First-principles data

- NaSeO2F in Cc: HSE06 computed E_gap 4.54 eV
- AuSb₈ in P-1, #2: r²SCAN computed E_gap 0.00 eV
- Na₂W₂O₇ (sodium ditungstate) in Cmc2₁, #36: HSE06 computed E_gap 3.56 eV
- SnBr₂ (tin(II) bromide) in Pnma, #62: HSE06 computed E_gap 3.14 eV [lab value: band gap 3.4 eV (powder, 300 K, diffuse reflectance)]
- double perovskite Sr₂ZnTeO₆ in I4/m, #87: HSE06 computed E_gap 3.58 eV [lab value: Sr2ZnTeO6 (C2/m): band gap 4.14 eV (powder, 298 K, diffuse reflectance)]
- AgBiHgS₃ in Cc, #9: r²SCAN+rVV10 computed E_gap 1.32 eV
- ZnAl2Te4 in I-4: r²SCAN+rVV10 computed E_gap 2.05 eV
- BaYSi₄ in P6/mmm, #191: PBE computed E_gap 0.00 eV
- Tl₂PoO₃ in Pnma, #62: HSE06 computed E_gap 2.41 eV
- Sc₃IF₈ in Amm2, #38: HSE06 computed E_gap 3.59 eV
- Ta2Pt3S8 in Pbam: HSE06 computed E_gap 1.25 eV
- LaAgMo2O8 in I-4: B3LYP computed E_gap 4.60 eV
- Na₂Cu₂ZnTe₃ in P6₃mc, #186: r²SCAN computed E_gap 0.67 eV
- ZnGa2Se4 in P-42c: HSE06 computed E_gap 2.30 eV [lab value: ZnGa2Se4 (phase not stated): band gap 2.2 eV (298 K, approximate; structure uncertain)]
- Li2HgAl in F-43m: PBEsol computed E_gap 0.00 eV
- Ba₃Hg₂O₅ in P-3m1, #164: HSE06 computed E_gap 3.46 eV